Computed values

Formula; Space group; Case; Functional; Result; measured
LaAu3Sb2; P4/nmm; -; DFT (r2SCAN); E_f -0.56 eV per atom; -
CsMgCl3; P6_3/mmc; -; a fit to the RPA's screening (on r2SCAN's bands); range-separation parameter 1.29 Å⁻¹; -
LaFe2H7; P6/mmm; no spin; DFT (r2SCAN); volume per atom 7.6 A^3/atom; -
Ca(IO3)2; P2_1; -; DFT-PBE; "calculated density 3.83 g/cm^3; energy of cohesion 3.61 eV per atom"; Ca(IO3)2 (monoclinic, P21/c): density = 4.52 g/cm³ (298 K)
LiH5TeO6; P1; non-spin-polarized; r2SCAN+rVV10; "calculated density 3.58 g/cm^3; energy of cohesion 3.76 eV per atom"; -
NaTl4O2I; I4/mcm; -; r2SCAN+rVV10; E_f -0.67 eV per atom; -
LiAgF4; C2/c; -; DFT (r2SCAN); theoretical smallest valence-to-conduction band separation at the same k-point 1.87 eV; -
Na4SiSe4; Pnma; -; r2SCANh; "theoretical smallest valence-to-conduction band separation at the same k-point 3.38 eV; theoretical electronic band gap E_g with SOC included 3.37 eV; calculated density 3.09 g/cm^3; decomposition energy (negative if stable) 8 meV atom⁻¹"; -
YMn2GeC; Cmcm; -; DFT (r2SCAN); volume per atom 15.0 A^3/atom; -
ScTeI; R3m; -; r2SCAN+rVV10; volume per atom 33.8 A^3/atom; -
BaV2O6; C2/m; -; r2SCAN+rVV10; K_0 79 GPa; BaV2O6 (C222): bulk modulus = 50 GPa (powder X-ray diffraction in a diamond anvil cell below 4 GPa)
BiNiReO6; P2_1; -; a learned potential, on a structure that the potential relaxed and DFT didn't; "V_MLIP (MLIP-relaxed geometry, not DFT-relaxed) 12.45 A^3/atom; MLIP formation energy (MLIP-relaxed structure, no DFT relaxation) -1.398 eV per atom; machine-learned force field energy above the hull of competing phases (MLFF-optimised geometry, not optimised by DFT) 44 meV atom⁻¹"; -